Simulation summary

Sn3Si4C5Ge2 [Cm], at 3 GPa | DFT-r2SCAN | volume 14.8 Å³ per atom
V2O5 [I4/mmm] | DFT-PBE | volume 15.5 Å³ per atom [experiment: V2O5 (Pmmn): volume 12.80 Å³/atom (292 K, diffraction)]
CrSbI [#187], constrained to the WSbI lattice | DFT-r2SCAN | net moment 1.16 μB per atom
SnGeSi4 [P3m1], -0.75% uniaxial strain along [1-100] | DFT (LDA) (remark: doubtful: the gap is so narrow that the bands may be crossed or inverted) | calculated band gap 0.07 eV
Mg2SeTe [R3m] | PET-OMat-S (machine-learned potential) | volume 30.6 Å³ per atom
Sn7Ge3C2 [P3m1] | DFT-PBE | energy of formation 0.51 eV per atom
CsCl-type CsI [#221] | PBEsol+D3(BJ) | hole mass (harmonic mean over directions) 0.759 m_e
ordered Hf₀.₅Ti₀.₅C [#166] | DFT-PBE | density of states within about 0.2 eV of the Fermi level 0.149 states/eV per atom
BiTaO₄ [#65] | DFT-r2SCAN | volume 14.2 Å³ per atom [experiment: BiTaO4 (Pnna): volume 13.72 Å³/atom (diffraction)]
ordered CuCl₀.₅I₀.₅ [#156] | revPBE+SOC | calculated smallest direct gap 0.481 eV
ordered Ta₀.₅Nb₀.₅C [#166] | PET-OMat-S (machine-learned potential) | energy of formation -0.59 eV per atom
NbAsO₅ [#129] | DFT-PBEsol | mean electron mass 0.49 electron masses
Ga₂Al₂AsSb₃ [#6] | DFT-r2SCAN | volume 27.5 Å³ per atom
ordered W₀.₅Mo₀.₅ [#65] | DFT-r2SCAN | density 14.67 g/cm³ | mean distance to the nearest neighbour 2.739 Å | lattice constant a 3.164 Å | lattice constant b 4.478 Å | lattice constant c 4.471 Å | shortest distance from W to another atom 2.739 Å
YSc₄N₅ [#12] | DFT-r2SCAN | energy of formation -2.14 eV per atom
LiLaSn₂O₆ [#121] | DFT-PBEsol | density 6.301 g/cm³ | mean distance to the nearest neighbour 2.128 Å | lattice constant a 5.572 Å | lattice constant c 8.135 Å | mean distance from the Li site to its 8 nearest neighbours 2.630 Å
RbZn₄As₃ [#123], +0.75% (001) biaxial strain | DFT-PBE | calculated band gap 0.00 eV [experiment: unstrained RbZn4As3 (P4/mmm): band gap 0.58 eV (polycrystal, Arrhenius fit of intrinsic resistivity above 595 K)]
Fe₄TeSeO₁₂ [#65] | DFT-PBEsol | net moment 0.32 μB per atom
V₄C₃N [#221] | DFT (LDA) | volume 8.5 Å³ per atom
L12 Ag₃Au | optB88-vdW (remark: without LO-TO splitting) | top optical phonon 166 cm⁻¹
LaCu2InO4 [C2/m] | DFT-r2SCAN | calculated smallest direct gap 1.568 eV
Fe₂ZrSi₂ [#139], -1.2% (001) biaxial strain | DFT (LDA) | density of states within about 0.2 eV of the Fermi level 0.894 states/eV per atom
Sr₃NiFe₂O₆ [#123] | SevenNet-l3i5 (machine-learned potential) | bulk modulus 91 GPa
Cd₂Zn₂S₃Se [#160], +3% [0001] uniaxial strain | r2SCAN+D3(BJ) | mean electron mass 0.15 electron masses
TiCo₂NiSi₂ [#26], +3% [100] uniaxial strain | PET-OMat-S (machine-learned potential) | volume 11.9 Å³ per atom
Bi₃AsSeSTe₄, two-dimensional structure | DFT-PBEsol | calculated smallest direct gap 1.024 eV
Sb4S3Te3 [Cm] | PBE+D3 | energy of formation -0.20 eV per atom
Fe₃PtNi₄ [#123], +0.5% [001] uniaxial strain | DFT-PBEsol | net moment 1.41 μB per atom
MnNiPI [#156] | DFT-PBEsol (remark: doubtful: it includes the strain energy of another functional's geometry) | energy of formation -0.11 eV per atom
InS [Fm-3m] | r2SCAN+D3(BJ) | energy of formation -0.62 eV per atom [experiment: InS (Pnnm): formation enthalpy -140.6 kJ/mol (298 K)]
In3GaYN5 [R3m] | BLYP (remark: doubtful: it includes the strain energy of another functional's geometry) | energy of formation -0.38 eV per atom
AuGa [#65] | DFT-r2SCAN | volume 18.6 Å³ per atom [experiment: AuGa (Pnma): volume 17.14 Å³/atom (diffraction)]